Calculations on monoclinic bismuth bromide [P21/c] (+0.5% strain applied along the [010] axis) with vdW-DF2 yield a cell volume per atom of 36.8 Å³/atom. Measurements on unstrained BiBr3 (C2/m) find a volume of 36.37 Å³/atom (diffraction). Calculations on trigonal InAl2NAs2 [P3m1] with PET-OMat-S (machine-learned potential) yield a cell volume per atom of 20.5 Å³/atom. With PET-MAD-S 1.6 (machine-learned potential), we obtain for monoclinic Y3ScPt4Ag4 [Cm] (+2.4% strain applied along the [100] axis) a cell volume per atom of 19.8 Å³/atom. With DFT-r2SCAN, we obtain for NaErTe2 [R-3m] a cell volume per atom of 31.3 Å³/atom. With DFT-HSE06, we obtain for monoclinic Cu2In5 [C2/m] a cell volume per atom of 21.9 Å³/atom. Calculations on monoclinic H2HgF4 [C2/m] with r2SCAN+D3(BJ) yield a cell volume per atom of 11.1 Å³/atom. With PET-OMat-S (machine-learned potential), we obtain for Ba2Ge2AsP3 [C2] (-0.8% uniaxial strain along [001]) a cell volume per atom of 27.1 Å³/atom. Calculations on scheelite strontium tungstate ((110) biaxial strain, ε = -1.2%) with DFT-HSE06 yield a cell volume per atom of 14.7 Å³/atom. With MACE-MPA-0 (machine-learned potential), we obtain for tetragonal Ba4PBiSe [I4mm] a cell volume per atom of 44.6 Å³/atom. With PET-MAD-S 1.6+D3(BJ) (machine-learned potential), we obtain for tetragonal K2CaCl4 [I4/mmm] a cell volume per atom of 31.3 Å³/atom. With DFT-PBEsol, we obtain for Ca2FeCuO4 [C2/m] (at 4.5 GPa) a cell volume per atom of 11.9 Å³/atom. Calculations on orthorhombic Ta3W3Mo2 [Cmm2] with HSEsol yield a cell volume per atom of 16.1 Å³/atom.